DFT results

YScMn<sub>2</sub>O<sub>6</sub> (space group P-3m1, trigonal) / DFT (PBE) (remark: not the ground state) / lattice constant a: 3.508 Å / lattice constant c: 11.32 Å / density: 4.674 g/cm³ / mean distance to the nearest neighbour: 1.983 Å
SnGe (space group I-4m2, tetragonal) / GFN1-xTB (tight binding) / volume: 20.0 Å³/atom
Pb<sub>11</sub>Si (space group P1, triclinic) / DFT (PBE) / energy of formation: 0.09 eV/atom
CdSn<sub>2</sub>ZnO<sub>4</sub> (space group I4mm, tetragonal) / PBE+D3 / calculated band gap: 1.07 eV
Pb<sub>2</sub>TiSnO<sub>6</sub> (space group P4/mmm, tetragonal) / r2SCAN+rVV10 / calculated band gap: 2.17 eV
Ni<sub>6</sub>Si<sub>2</sub>Ge (space group P-6, hexagonal) / SevenNet-l3i5 (machine-learned potential) (remark: doubtful: it relaxed to a cell whose proportions differ from the given one's by over 8%) / volume: 11.5 Å³/atom
TaSiC<sub>2</sub> (space group P6<sub>3</sub>mc, hexagonal) / DFT (PBEsol) (remark: without LO-TO splitting) / top optical phonon: 712 cm-1
CdCoSe<sub>2</sub> (space group R3m, rhombohedral) / DFT (PBEsol) / energy of formation: -0.16 eV/atom
D022 TiAl<sub>3</sub> / EAM (force field) (remark: doubtful: it relaxed to a cell whose proportions differ from the given one's by over 8%) / elastic constant C44: 62.21 GPa / Poisson's ratio (Hill average): 0.309 / longitudinal speed of sound in a polycrystal: 7.499 km/s / transverse speed of sound in a polycrystal: 3.939 km/s / elastic Debye temperature: 513.3 K; vs observed: C44 92 GPa (tetragonal, single crystal), Poisson's ratio 0.18, Debye temperature 681 K (single crystal, 295 K, from elastic constants, ultrasonic velocities)
ZrGe<sub>2</sub>N<sub>4</sub> (space group R3m, rhombohedral) / WC (remark: doubtful) / hole mass (harmonic mean over directions): 0.997 m_e
In<sub>2</sub>SeS (space group P-6m2, hexagonal) / r2SCAN+rVV10 / mean electron mass: 0.14 m_e
TiV2MoN4 (space group P-3m1), P-3m1 order with 9% unlike pairs / DFT (PBEsol) / density: 6.938 g/cm³ / mean distance to the nearest neighbour: 2.083 Å / lattice constant a: 2.785 Å / lattice constant c: 21.50 Å
La<sub>4</sub>LuSc<sub>3</sub>O<sub>12</sub> (space group P-1, triclinic), [010], [100] shear strain component = +1.5% / DFT (PBEsol) / mean electron mass: 1.36 m_e
PdNiIn3 (space group P3m1), +1.5% uniaxial strain along [11-20] / DFT (PBEsol) / lattice constant a: 4.434 Å / lattice constant c: 5.411 Å / density: 9.088 g/cm³ / mean distance to the nearest neighbour: 2.672 Å / shortest distance from Ni to its first shell of neighbours: 2.634 Å / longest distance from Ni to its first shell of neighbours: 3.034 Å
alpha-WB (space group I4<sub>1</sub>/amd, tetragonal), under biaxial strain of -3% in the (001) plane / MACE-MPA-0 (machine-learned potential) / volume: 10.3 Å³/atom; vs observed: unstrained WB (I41/amd): volume 10.27 Å³/atom (diffraction)
In5P3Sb2 (space group Cm), +3.6% biaxial strain in the (001) plane / DFT (PBEsol) / volume: 29.8 Å³/atom